Benchmark for perovskite-type LuRh3B

### Volume
| source | value | notes |
|---|---|---|
| PET-OMat-S (machine-learned potential) | 14.42 Å³/atom | calculated |
| vdW-DF | 15.1 Å³/atom | calculated |
| r2SCAN+rVV10 | 14.07 Å³/atom | calculated |
| GGA-PBEsol | 14 Å³/atom | calculated |
| SevenNet-l3i5 (machine-learned potential) | 14.58 Å³/atom | calculated |
| GGA-PBE | 14.52 Å³/atom | calculated |
| r²SCAN | 14.21 Å³/atom | calculated |
| PET-OMAD-S (machine-learned potential) | 14.02 Å³/atom | calculated |
| LDA | 13.72 Å³/atom | calculated |
| measured | 14.16 Å³/atom | diffraction |
| measured | 13.99 Å³/atom | diffraction |

### Lattice constant a
| source | value | notes |
|---|---|---|
| GGA-PBE | 4.174 Å | calculated |
| GGA-PBEsol | 4.121 Å | calculated |
| measured | 4.126 Å | powder |
| measured | 4.12 Å | diffraction |
| measured | 4.137 Å | diffraction |